Formula	Symmetry	Case	Method	Remark	Result	lab value
GaInBN3	P3m1	-	LDA	-	electron effective mass 0.21 m_e	-
NbW2Mo2Si10	Fmmm	+1.6% biaxial strain parallel to (100)	PBEsol	-	first-shell Mo bond distance (max.) 2.686 Å; perpendicular strain ε⊥ along the (100) normal -0.526 %	-
Cs4BaBr6	R-3c	[11-20] axis strained uniaxially by +1.2%	HSE06@PBE	-	calculated bandgap energy 5.36 eV	-
ordered W0.25Mo0.75N	P-6m2	-1.5% biaxial strain parallel to (0001)	PBE	-	mean density of states in a window of roughly ±0.2 eV centred on EF 0.352 states/eV per atom; strain energy 10.33 meV/atom; average in-plane stress (tensile positive) -11.39 GPa	-
Ag8Cu7Al	P3m1	-	PBE	-	cell parameter a 2.819 Å; unit-cell edge length c 35.57 Å; density ρ 9.057 g/cm³; average nearest-neighbor distance 2.691 Å; minimum first-shell distance around Al 2.553 Å; first-shell Al bond distance (max.) 2.819 Å	-
GaS	-	sheet, +1.2% biaxial strain in its plane	WC	-	calculated bandgap energy 2.33 eV	-
CsAg3O2	P-3m1	-	PBE	-	formation energy -0.45 eV/atom	-
zinc silicon nitride	R-3m	shear strain of +5.4% between the [0001] and [11-20] directions	LDA	-	calculated minimum direct band gap 2.411 eV	-
Ca2HfSnO6	Fm-3m	constrained to the Sr2HfSnO6 lattice	PBEsol	doubtful	hole effective mass (harmonic mean over directions) 1.201 m_e	-
ordered Ga0.5Al0.5P	P3m1	at a pressure of 2 GPa	PBEsol	-	change in cell volume -2.183 %	-
B3 aluminum arsenide	-	-1% biaxial strain parallel to (001)	PBE+D3	-	atomic volume 23.3 Å³ per atom	unstrained AlAs (F-43m): volume = 22.67 Å³/atom (diffraction)
HfZrCN	R3m	-0.8% biaxial strain parallel to (0001)	PBEsol	-	cell parameter a 3.215 Å; unit-cell edge length c 15.97 Å; density ρ 10.31 g/cm³; average nearest-neighbor distance 2.272 Å; minimum first-shell distance around Zr 2.290 Å; first-shell Zr bond distance (max.) 2.311 Å	-
Ta4C3Si	P6_3/mmc	-	PBEsol	-	stiffness matrix element C33 416.0 GPa; stiffness matrix element C44 235.5 GPa; Poisson's ratio (Voigt–Reuss–Hill average) 0.262; polycrystalline longitudinal sound velocity 6.078 km s⁻¹; polycrystalline shear wave velocity 3.451 km s⁻¹; θD from the mean sound velocity 495.9 K	-
Ga2PAs	Cm	-	PBEsol	-	calculated bandgap energy 0.88 eV	Ga2PAs (alloy, F-43m): band gap = 2.0 eV (300 K)
Sc2PCl3	P4/mmm	[110] axis strained uniaxially by +3%	PET-MAD-S 1.6 (machine-learned potential)	-	atomic volume 23.3 Å³ per atom	-
NiPtGeSi	Pmn2_1	-	SevenNet-0 (machine-learned potential)	-	formation energy -0.51 eV/atom	-
barium disulfide	I4/mmm	-	PBE+D3(BJ)	-	atomic volume 27.6 Å³ per atom	BaS2 (C2/c): volume = 29.04 Å³/atom (diffraction)
Ag2Cu3NiSn2	Pm	-3.6% biaxial strain parallel to (001)	PBE	-	cell parameter a 4.844 Å; unit-cell parameter b 4.299 Å; unit-cell edge length c 6.090 Å; density ρ 9.205 g/cm³; average nearest-neighbor distance 2.647 Å; minimum first-shell distance around Cu 2.559 Å	-
HfZrO4	P-4m2	at 12 GPa	vdW-DF	without LO-TO splitting	highest-frequency Γ mode without LO–TO splitting 671 cm-1	-
Ti3Co20B6	Fm-3m	-	PBE	-	atomic volume 9.9 Å³ per atom	-
SnCdSe2	R3m	-	LDA	-	atomic volume 31.8 Å³ per atom	-
Nb5N6	P6_3/mcm	-1.5% biaxial strain parallel to (10-10)	PBE	-	unit-cell edge length c 10.25 Å; density ρ 7.554 g/cm³; average nearest-neighbor distance 2.133 Å; minimum first-shell distance around N 2.118 Å; first-shell N bond distance (max.) 2.199 Å; perpendicular strain ε⊥ along the (10-10) normal 1.069 %	unstrained Nb5N6 (P63/mcm): a = 5.193, c = 10.38 Å (diffraction)
CdMg4S4Te	R3m	-	PBEsol+D3(BJ)	-	stiffness matrix element C13 39.82 GPa; stiffness matrix element C33 75.06 GPa; stiffness matrix element C44 1.35 GPa; Poisson's ratio (Voigt–Reuss–Hill average) 0.448	-
CuAl2B6	C2/m	-	optB88-vdW	-	mean density of states in a window of roughly ±0.2 eV centred on EF 0.174 states/eV per atom	-
ordered LiCl0.5I0.5	P4mm	-	MACE-MPA-0+D3(BJ) (machine-learned potential)	without LO-TO splitting	highest-frequency Γ mode without LO–TO splitting 368 cm-1	-
Ge2SiC	P-4m2	+1% biaxial strain parallel to (001)	GFN1-xTB (tight binding)	-	mean density of states in a window of roughly ±0.2 eV centred on EF 0.085 states/eV per atom; strain energy 1.706 meV/atom; average in-plane stress (tensile positive) 1.529 GPa	-
InNaO	P4/mmm	-	CHGNet 0.3.0 (machine-learned potential)	-	atomic volume 17.7 Å³ per atom	-
Ca2CdGe	Fmmm	[001] axis strained uniaxially by +2%	PBE	doubtful	minimum first-shell distance around Ge 3.228 Å	-
4H-SiC	P63mc	started as P63mc	GFN1-xTB (tight binding)	-	total energy with respect to the P3m1 structure 3.27 meV/atom	-
HfZr2TiO8	I-42m	[100] axis strained uniaxially by +1.5%	mBJ	-	electron effective mass 3.74 m_e	-
Pb2HfTiO6	Pmm2	-	HSE06	-	calculated minimum direct band gap 3.645 eV	-
WReS4	P-6m2	-	vdW-DF-cx	doubtful: it includes the strain energy of another functional's geometry	formation energy -0.73 eV/atom	-